{"formula": "beta-Si3N4", "case": "relaxed from P63", "xc": "PET-OMAD-S (machine-learned potential)", "G_VRH [GPa]": 107.5, "Hill-averaged Young's modulus [GPa]": 280.1, "elastic stiffness c11 [GPa]": 395.0, "elastic stiffness c12 [GPa]": 186.8, "elastic stiffness c13 [GPa]": 116.7, "elastic stiffness c33 [GPa]": 496.3, "experimental value": "shear modulus 123 GPa (β), Young's modulus 304 GPa (β, ceramic, sintered), C11 433 GPa (β, single crystal), C12 195 GPa (single crystal, Brillouin scattering), C13 120 GPa (β, single crystal, single-crystal grains in sintered ceramic), C33 574 GPa (β, single crystal)"}